Simulation summary

crystal & symmetry & experiment & functional & volume [Å³/atom] \\
\hline
orthorhombic Zn$_3$InSi & Cmcm & - & DFT-r2SCAN & 18.0 \\
La2MgSnTe6 & Pmm2 & - & r2SCAN+rVV10 & 32.2 \\
monoclinic Zr$_3$Ti$_2$Mn$_3$ & Cm & - & DFT-r2SCAN & 18.1 \\
monoclinic LaSc$_2$N$_3$ & Pm & - & DFT-r2SCAN & 15.2 \\
PtB & P63/mmc & volume = 9.91 Å³/atom (diffraction) & DFT-r2SCAN & 11.0 \\
monoclinic Sr$_2$SnWO$_6$ & P2$_1$/c & - & DFT-r2SCAN & 14.6 \\
monoclinic Sr$_2$YSnN$_3$ & P2$_1$/m & - & DFT-r2SCAN & 19.2 \\
monoclinic Ca$_4$Ga$_5$As & Cm & - & DFT-r2SCAN & 22.6 \\
tetragonal CaNb$_6$Ga & P4/nmm & - & DFT-r2SCAN & 19.4 \\
orthorhombic Rh$_4$GeTe$_3$ & Cmcm & - & DFT-r2SCAN & 18.9 \\
Mn2YSi2 & I4/mmm, #139 & - & DFT-r2SCAN & 15.8 \\
Cu4IrO4 & Pmm2 & - & DFT-r2SCAN & 11.0 \\
triclinic Sc$_2$NbO$_5$ & P1 & - & DFT-r2SCAN & 12.1 \\
tetragonal Mn$_4$AlSnGe & P4/nmm & - & DFT-r2SCAN & 15.9 \\
rhombohedral Ca$_3$ScTiO$_6$ & R-3c & - & DFT-r2SCAN & 12.3 \\
triclinic NiGe$_2$O$_5$ & P1 & - & r2SCAN+U & 10.4 \\
rhombohedral ScZrO$_3$ & R32 & - & DFT-r2SCAN & 12.3 \\
tetragonal Zn$_2$O(CN$_2$) & P-4m2 & - & r2SCAN+rVV10 & 12.3 \\
Sn3Sb2 & R-3m & - & r2SCAN+rVV10 & 29.0 \\
cubic Co$_{20}$Ni$_3$B$_6$ & Fm-3m & - & DFT-r2SCAN & 9.6 \\
trigonal IrAlH$_6$ & P312 & - & DFT-r2SCAN & 10.3 \\
tetragonal Sr$_3$AuPO$_2$ & P4mm & - & DFT-r2SCAN & 24.4 \\
monoclinic PtZrO$_4$ & P2$_1$/c & - & DFT-r2SCAN & 12.0 \\
Co3Pt7 & C2/m & - & DFT-r2SCAN & 14.2 \\
UNb3 & R-3m & - & DFT-r2SCAN & 18.8 \\
TiRuS3 & Pc & - & r2SCAN+rVV10 & 16.7 \\
hexagonal Cs$_2$Pt & P6$_3$/mmc & - & DFT-r2SCAN & 38.0 \\
MgPdInSb3 & R3m & - & r2SCAN+rVV10 & 26.8 \\
monoclinic Cu$_9$Mg$_8$Fe$_3$Sb$_4$O$_{27}$ & Cm & - & r2SCAN+U & 11.7 \\
SnGe2 & Imm2 & - & DFT-r2SCAN & 26.7 \\
Ag2ZnRuO4 & P2/c & - & DFT-r2SCAN & 12.7 \\
trigonal Nb$_4$Fe$_7$Si & P-3m1 & - & r2SCAN+rVV10 & 13.4 \\